[r2SCAN] HfPd2Pt5 (space group Fmmm): mean atomic volume = 16 Å³/atom
[r²SCAN+U] SrBiFeO4 (space group P21/m): mean atomic volume = 17 Å³/atom
[r²SCAN+rVV10] La6SbP2Te3 (space group C2/m): mean atomic volume = 32 Å³/atom
[r²SCAN+U] NiCoP4O12 (space group C2/c, #15): mean atomic volume = 12 Å³/atom [experiment: volume = 11.67 Å³/atom (diffraction)]
[r²SCAN+rVV10] Pb2Np3S8 (space group C2/m, #12): mean atomic volume = 28 Å³/atom
[r²SCAN+rVV10] BaNiBiAs (space group P4/nmm, #129): mean atomic volume = 27 Å³/atom
[r²SCAN+rVV10] K3CeU2S6 (space group C2/m, #12): mean atomic volume = 27 Å³/atom
[r²SCAN+rVV10] C36H16F10O2 (space group P-1, #2): mean atomic volume = 10 Å³/atom
[r2SCAN] Ac2MnSnS6 (space group P2_1/c, #14): mean atomic volume = 24 Å³/atom
[r2SCAN] LiAuF4 (space group C2/c, #15): mean atomic volume = 13 Å³/atom [experiment: volume = 12.22 Å³/atom (diffraction)]
[r2SCAN] Ra4CmIr3O12 (space group C2/m, #12): mean atomic volume = 15 Å³/atom
[r2SCAN] Cu2PdSiSe4 (space group I-42m, #121): mean atomic volume = 21 Å³/atom
[r2SCAN] Sr4Rh (space group Fdd2, #43): mean atomic volume = 45 Å³/atom
[r2SCAN] Mg3RhIn3 (space group C2/m, #12): mean atomic volume = 21 Å³/atom
[r2SCAN] Ca2Pt2Ge (space group C2/c): mean atomic volume = 21 Å³/atom
[r2SCAN] HfTi3C2Se2 (space group P3m1): mean atomic volume = 14 Å³/atom
[r²SCAN+rVV10] AuGa2Se4 (space group P-42m, #111): mean atomic volume = 24 Å³/atom
[r2SCAN] KCeNbO5 (space group C2/c, #15): mean atomic volume = 18 Å³/atom
[r²SCAN+U] KPu2Br8 (space group P-1, #2): mean atomic volume = 37 Å³/atom
[r2SCAN] ScMn6Sn6 (space group P6/mmm, #191): mean atomic volume = 19 Å³/atom
[r2SCAN] delta-Ga2O3: mean atomic volume = 10 Å³/atom [experiment: Ga2O3 (C2/m): volume = 10.44 Å³/atom (273 K, diffraction)]
[r2SCAN] Tl3CuF6 (space group R-3m, #166): mean atomic volume = 18 Å³/atom
[r²SCAN+rVV10] GeAsTe2 (space group Pmmm): mean atomic volume = 26 Å³/atom
[r2SCAN] Y3Rh7P4 (space group C2/m, #12): mean atomic volume = 16 Å³/atom
[r2SCAN] Y2Mg17Ru4 (space group I-42m, #121): mean atomic volume = 21 Å³/atom
[r²SCAN+rVV10] K2Pu2VS6 (space group C2/m, #12): mean atomic volume = 26 Å³/atom
[r²SCAN+rVV10] Tl2NdBiS4 (space group P2/m, #10): mean atomic volume = 27 Å³/atom
[r²SCAN+U] Cs3UCl7 (space group Cm): mean atomic volume = 39 Å³/atom
[r²SCAN+rVV10] SbI2F6 (space group P-1, #2): mean atomic volume = 19 Å³/atom
[r2SCAN] YMg3 (space group Pm-3m, #221): mean atomic volume = 25 Å³/atom
[r2SCAN] Mg3AuSn (space group Pmma, #51): mean atomic volume = 22 Å³/atom
[r2SCAN] Mg6Rh5Sn (space group Immm): mean atomic volume = 16 Å³/atom